Compound, Space group, Functional, Wavenumber of the most intense Raman band [cm-1], Percentage of the total Raman spectral area in the strongest line, Raman efficiency of the strongest peak [×10⁻⁹ per cm per sr], Spectrally integrated Raman efficiency (all bands) [×10⁻⁹ per cm per sr], Average high-frequency dielectric constant ε∞, experiment
monoclinic Cd3Te2Se, Cc, r²SCAN+rVV10 and r²SCAN, 117, 27, 180, 660, 7.24, -
KYP4O12, P21, r2SCAN, 1183, 21, 39, 180, 2.58, -
orthorhombic SrCaMgAsP, Cmc21, r²SCAN+rVV10 and r²SCAN, 185, 30, 470, 1600, 7.34, -
rhombohedral CaZrO3, R3c, r2SCAN, 504, 16, 69, 430, 4.14, -
orthorhombic ZnBe2S3, Fdd2, r2SCAN, 323, 19, 43, 230, 5.14, -
TlZnPO4, P21, r2SCAN, 972, 13, 33, 260, 3.28, -
tetragonal ZnAlBS4, I-4, r2SCAN, 245, 55, 340, 610, 5.15, -
orthorhombic ZnBeTe2, Pmn21, r²SCAN+rVV10 and r²SCAN, 134, 54, 630, 1200, 7.29, -
monoclinic LaVO4, P21/c, r2SCAN, 882, 28, 370, 1300, 4.20, -
orthorhombic Bi3AlS6, Cmc21, r²SCAN+rVV10 and r²SCAN, 196, 15, 1600, 11000, 10.58, -
orthorhombic ZnAlON, Pmc21, r2SCAN, 368, 23, 31, 130, 4.17, -
orthorhombic YBiO3, Pnma, r2SCAN, 470, 35, 740, 2100, 5.10, -
SrWN3, P1, r2SCAN, 90, 17, 5300, 32000, 7.23, -
monoclinic RbLiMoO4, Cc, r2SCAN, 931, 37, 100, 280, 2.53, -
HfTiO4, P2/c, r2SCAN, 188, 18, 290, 1600, 5.46, -
trigonal YF3, P-3c1, r2SCAN, 420, 24, 13, 56, 2.65, "YF3 (Pnma): electronic permittivity 2.289 (along a, 295 K, polarized infrared reflectance)"